Simulation summary

Compound & Symmetry & System & Theory & Remark & Result & experiment \\
\hline
cubic K$_2$SiF$_6$ & #225 & - & r2SCAN & - & unit-cell parameter a 8.016 Å & a = 8.142 Å (diffraction) \\
Zn3SSeTe & P3m1 & Sb substituting for Se (site 1 of 2), 1 in 6 & r2SCAN & doubtful & cell spin magnetic moment 0.109 μ_B; largest on-site spin moment 0.020 μ_B & - \\
CsCl-type CsBr & Pm-3m & (110) surface, 15.0 Å film & PBE & doubtful: it includes the strain energy of another functional's geometry & surface formation energy 0.11 J m-2 & - \\
Ga & Cmce & - & r²SCAN+D3(BJ) & - & average DOS within approximately ±0.2 eV of the Fermi level 0.190 states/eV per atom & - \\
CsRbSb2O6 & Fm-3m & Sr substituting for Rb, 1 in 4 & r2SCAN & - & unit-cell parameter a 8.179 Å; average distance from the dopant site to its 12 nearest neighbors 2.788 Å; volumetric strain based on volume per atom 0.582 % & - \\
ScAlO$_3$ & #161 & - & revPBE & - & electron band mass 3.17 m_0 & - \\
IrPd$_3$(10-10) slab & #164 & film thickness 7.0 Å & rVV10 & - & average DOS within approximately ±0.2 eV of the Fermi level 1.672 states/eV per atom & - \\
α-MoSi$_2$(001) slab & #139 & film thickness 11.7 Å & PBE & doubtful: it includes the strain energy of another functional's geometry & surface formation energy 2.34 J m-2 & - \\
WMoS$_4$ & #187 & - & r2SCAN & - & calculated energy band gap 0.91 eV & WMoS4 (alloy, P63/mmc): band gap 1.4 eV (photoluminescence at ambient conditions) \\
Hf3ZrNb4N8 & P-6m2 & - & r2SCAN & - & average DOS within approximately ±0.4 eV of the Fermi level 0.356 states/eV per atom & - \\
MgZnO$_2$ & #8 & - & r2SCAN & - & calculated widest DOS gap near the Fermi level E$_F$ 2.240 eV; calculated E$_{LUMO}$ − E$_{HOMO}$ 2.240 eV & MgZnO2 (alloy, P63mc): band gap 4.5 eV (film) \\
W$_3$MoSi$_8$ & #12 & neutral missing tungsten atom (site 1 of 2), 36-atom supercell, elemental reference states & r²SCAN+SOC & doubtful: it includes the strain energy of another functional's geometry & defect formation energy 3.20 eV & - \\
TaMo$_3$Se$_8$ & - & 2D sheet & r2SCAN & - & vacuum work function 5.47 eV & - \\
AlCu & #166 & neutral aluminum on the copper site, 32-atom simulation cell & PBEsol & - & average outward breathing displacement of the defect's nearest neighbours 0.026 Å; largest displacement magnitude among host-lattice atoms 0.078 Å & - \\
GaAl$_2$P$_3$ & #156 & - & PBE & - & calculated energy band gap 1.56 eV & - \\
PbS & - & thin film exposing the (001) face, ~15 Å thick, outermost Pb replaced by Cd & LDA & - & avg. NN distance r$_{NN}$ 2.721 Å; distance between the outermost atomic planes 11.55 Å; distance from a substituted site to the nearest host atom in the film 2.558 Å & - \\